Calculated properties

GFN1-xTB (tight binding) gives Ga4PAs3 in Amm2 a shear modulus (Hill average) of 30.28 GPa, a Young's modulus (Hill average) of 77.75 GPa, a Poisson's ratio (Hill average) of 0.284, a Vickers hardness (empirical estimate) of 4.572 GPa, a longitudinal speed of sound in a polycrystal of 4.622 km/s and a transverse speed of sound in a polycrystal of 2.538 km/s.

PBEsol gives stannite Cu2CdSnS4 in #121 a lowest optical phonon at the zone centre (negative if imaginary) of 59.83 cm⁻¹.

optB88-vdW predicts that orthorhombic ordered CsPbCl1.5Br1.5 in #25 (remark: doubtful: it includes the strain energy of another functional's geometry) has a formation energy of -1.69 eV/atom.

PBEsol gives a nanosheet of W3S4Se2 (remark: doubtful) an electron effective mass of 0.33 m_e.

r2SCAN gives triclinic Sr3Ca3V5O15 in #1 a magnetic moment of 0.27 μB/atom.

LDA+U predicts that tetragonal CsRbMnHgF6 in #119 has a magnetic moment of 0.30 μB/atom.

As measured, unstrained ZnS (β, F-43m) has a band gap of 3.54 eV (300 K). HSE06@PBE gives ZnS in P3m1 (-3.6% uniaxial strain along [0001]) a computed smallest direct gap of 3.316 eV.

PBE0@PBE predicts that monoclinic ordered Hf0.25Zr0.75O2 in #12 (-3% uniaxial strain along [010]) has a computed band gap of 6.29 eV.

PET-OMAD-S (machine-learned potential) predicts that rhombohedral Sn5Si9 in #160 has a formation energy of 0.14 eV/atom.

PET-MAD-S 1.6 (machine-learned potential) gives HfTiN2 in P-6m2 a volume of 10.5 Å³/atom.

r2SCAN gives orthorhombic HfVTi2Si4 in #25 a density of 5.989 g/cm³, a mean distance to the nearest neighbour of 2.558 Å, a lattice constant a of 3.569 Å, a lattice constant b of 7.408 Å, a lattice constant c of 4.589 Å and a mean distance from the V site to its 12 nearest neighbours of 2.827 Å.

r2SCAN predicts that tetragonal Ca2TiVO6 in #123 (at 6 GPa) (remark: doubtful) has a largest spin moment on one atom of 0.721 μB.

PET-OMAD-S+D3(BJ) (machine-learned potential) predicts that GaAlO3 in Cm (-1% biaxial strain in the (001) plane) has an energy relative to the unstrained cell of 2.027 meV/atom and a mean in-plane stress, positive in tension of -3.302 GPa.

LDA gives Sc2AlN3 in I4/mmm (remark: doubtful: the gap is so narrow that the bands may be crossed or inverted) a computed band gap of 0.13 eV.

PBE gives Ga3AlAs4 in Pmm2 (+2% biaxial strain in the (100) plane) a lowest optical phonon at the zone centre (negative if imaginary) of 72.45 cm⁻¹.

PET-MAD-S 1.6+D3(BJ) (machine-learned potential) gives 1T-HfSe2 (+0.8% uniaxial strain along [11-20]) a volume of 25.2 Å³/atom.

When GaAs (P63mc) is measured, the highest zone-centre phonon is 267 cm⁻¹ (nanostructure, Raman scattering at room temperature). AM05 gives wurtzite GaAs (+2.4% uniaxial strain along [0001]) (remark: without LO-TO splitting) a highest zone-center phonon of 265 cm-1.

PET-OMat-S (machine-learned potential) gives MgZn3S4 in Pm (-1.2% uniaxial strain along [010]) a volume of 20.8 Å³/atom.

PBEsol gives trigonal ordered Ga0.5Al0.5As0.5Sb0.5 in #156 (at 1.5 GPa) (remark: without LO-TO splitting) a highest zone-center phonon of 335 cm-1.

PBE+U predicts that Gd2Ni3Ge5 in Ibam has a formation energy of -0.62 eV/atom.

optB86b-vdW predicts that a nanosheet of WTe2 (-1% biaxial strain in its plane) has a computed smallest direct gap of 1.251 eV.

r²SCAN0 predicts that ilmenite-type MnSnO3 has a magnetic moment of 0.00 μB/atom.

MACE-MPA-0 (machine-learned potential) predicts that rhombohedral ordered Cd0.5Zn0.5SnO3 in #146 (+0.75% uniaxial strain along [0001]) has an energy relative to the unstrained cell of 0.289 meV/atom and a uniaxial stress, positive in tension of 0.972 GPa.

WC predicts that monoclinic ordered MgSe0.4Te0.6 in #8 (remark: doubtful) has a hole mass (harmonic mean over directions) of 0.478 m_e.